First-principles data

Q: What does HSE06+D3 give for BrClO₂Tl₂ in Pmm2?
A: The calculated widest band gap in the vicinity of the Fermi level is 1.806 eV and the calculated highest occupied to lowest unoccupied eigenvalue gap is 1.806 eV.

Task: estimate the LDA result for cubic monocalcium silicate perovskite.
Answer: calculated widest band gap in the vicinity of the Fermi level 4.093 eV and calculated highest occupied to lowest unoccupied eigenvalue gap 4.093 eV

Task: estimate the r²SCAN+rVV10 result for a neutral O vacancy (site 2 of 3) in CaCoS2O8 in C2/m (36-atom cell).
Answer: calculated widest band gap in the vicinity of the Fermi level 1.780 eV and calculated highest occupied to lowest unoccupied eigenvalue gap 1.780 eV

Q: What does r²SCAN give for Na at the Sn position (3-fold site) in tritin tetraoxide in P2₁/c (site fraction 1/12)?
A: The calculated widest band gap in the vicinity of the Fermi level is 1.740 eV and the calculated highest occupied to lowest unoccupied eigenvalue gap is 0.000 eV.
Measurements on Sn3O4 (P21/c) find a band gap of 2.46 eV (powder, nanostructure, UV-vis diffuse reflectance).

Task: estimate the r²SCANh result for B substituting for Si (site 5 of 5) in SnSi5N8 in Pm (1 in 10).
Answer: calculated widest band gap in the vicinity of the Fermi level 2.652 eV, calculated highest occupied to lowest unoccupied eigenvalue gap 1.026 eV, total magnetization of the cell 1 Bohr magnetons and largest local spin magnetic moment μ_spin 0.547 Bohr magnetons

Task: estimate the HISS result for Cd₃S₂Te in P3m1.
Answer: calculated widest band gap in the vicinity of the Fermi level 1.071 eV and calculated highest occupied to lowest unoccupied eigenvalue gap 1.071 eV

Q: What does HSE give for SrZrO3 in Pnma?
A: The calculated widest band gap in the vicinity of the Fermi level is 5.331 eV and the calculated highest occupied to lowest unoccupied eigenvalue gap is 5.331 eV.

Q: What does r²SCAN give for Sc at the Ti position in baddeleyite-type titania in P2₁/c (site fraction 1/8)?
A: The calculated widest band gap in the vicinity of the Fermi level is 2.809 eV and the calculated highest occupied to lowest unoccupied eigenvalue gap is 0.000 eV.
As measured, undoped TiO2 (phase not stated) has a band gap of 3.2 eV (pure).